Simulation summary

[DFT (PBE)] tetragonal ordered ZnS₀.₅Se₀.₅ [No. 115], (001) in-plane biaxial strain of +1.5%: lattice parameter along the a axis = 4.013 Å, unit-cell parameter c = 5.493 Å, crystal density = 4.538 g/cc, nearest-neighbor distance averaged over all atoms = 2.412 Å, shortest Se nearest-neighbour distance = 2.473 Å, distance from Se to its farthest first-shell neighbor = 2.473 Å
[DFT (PBEsol)] NbP [Pnma], +3.6% biaxial strain in the (100) plane: lattice parameter along the a axis = 5.788 Å, b = 3.415 Å, unit-cell parameter c = 6.681 Å, crystal density = 6.232 g/cc, nearest-neighbor distance averaged over all atoms = 2.499 Å, shortest Nb nearest-neighbour distance = 2.499 Å [measured: unstrained NbP (tetragonal, I41md): density 6.5 g/cm³ (298 K)]
[DFT (PBEsol)] BaSrZr2O6 [Amm2]: lattice parameter along the a axis = 8.318 Å, b = 5.884 Å, unit-cell parameter c = 5.898 Å, crystal density = 5.792 g/cc, nearest-neighbor distance averaged over all atoms = 2.212 Å, shortest Ba nearest-neighbour distance = 2.900 Å
[DFT (PBEsol)] CdZnMn4O8 [F222]: lattice parameter along the a axis = 8.014 Å, b = 8.169 Å, unit-cell parameter c = 9.591 Å, crystal density = 5.560 g/cc, nearest-neighbor distance averaged over all atoms = 1.923 Å, shortest O nearest-neighbour distance = 1.896 Å
[DFT (PBEsol)] RuCo3 [R-3m]: lattice parameter along the a axis = 2.535 Å, unit-cell parameter c = 24.23 Å, crystal density = 10.27 g/cc, nearest-neighbor distance averaged over all atoms = 2.460 Å, shortest Co nearest-neighbour distance = 2.435 Å, distance from Co to its farthest first-shell neighbor = 2.553 Å
[DFT (PBE)] tetragonal perovskite O₃PbTi, (001) in-plane biaxial strain of +1%: lattice parameter along the a axis = 3.880 Å, unit-cell parameter c = 4.655 Å, crystal density = 7.181 g/cc, nearest-neighbor distance averaged over all atoms = 1.997 Å, shortest Ti nearest-neighbour distance = 1.745 Å, distance from Ti to its farthest first-shell neighbor = 1.745 Å [measured: unstrained O3PbTi (P4mm): density 7.9 g/cm³ (single crystal); unstrained O3PbTi (tetragonal perovskite, P4mm): a = 3.904, c = 4.152 Å (300 K)]
[DFT (PBEsol)] orthorhombic ordered Mg₀.₇₅Zn₀.₂₅S₀.₇₅Se₀.₂₅ [No. 25], (001) in-plane biaxial strain of -2%: lattice parameter along the a axis = 3.902 Å, b = 7.877 Å, unit-cell parameter c = 5.768 Å, crystal density = 2.936 g/cc, nearest-neighbor distance averaged over all atoms = 2.400 Å, shortest S nearest-neighbour distance = 2.337 Å
[DFT (PBEsol)] tetragonal S₅TaV [No. 107], at p = 2 GPa: lattice parameter along the a axis = 6.244 Å, unit-cell parameter c = 10.75 Å, crystal density = 3.108 g/cc, nearest-neighbor distance averaged over all atoms = 2.190 Å, shortest V nearest-neighbour distance = 2.132 Å, distance from V to its farthest first-shell neighbor = 2.211 Å